Calculated properties

HSE06 hybrid DFT run on In3Al3Sb5As [P3m1] (remark: doubtful: it includes the strain energy of another functional's geometry) finished: formation energy = -0.26 eV atom⁻¹
DFT (PBEsol) run on Cs2KRbS2 [P-4m2] finished: formation energy = -1.05 eV atom⁻¹
revTPSS run on Sc2Te2Se [Cc] finished: formation energy = -1.40 eV atom⁻¹
optB88-vdW run on Y3RuAl3Sn2 [P-62m] (remark: doubtful: it includes the strain energy of another functional's geometry) finished: formation energy = -0.68 eV atom⁻¹
OFR2 run on HfZrNb2Ge2 [I4mm] (remark: doubtful: it includes the strain energy of another functional's geometry) finished: formation energy = -0.70 eV atom⁻¹
MS1 run on LaCuS2 [P-42_1m] finished: formation energy = -1.41 eV atom⁻¹
r2SCAN meta-GGA run on PdNiGe [P4/nmm] finished: formation energy = -0.44 eV atom⁻¹
AM05 run on TiNi2In [Fm-3m] finished: formation energy = -0.39 eV atom⁻¹ [lab value: formation enthalpy -114 kJ/mol (298 K, direct reaction calorimetry)]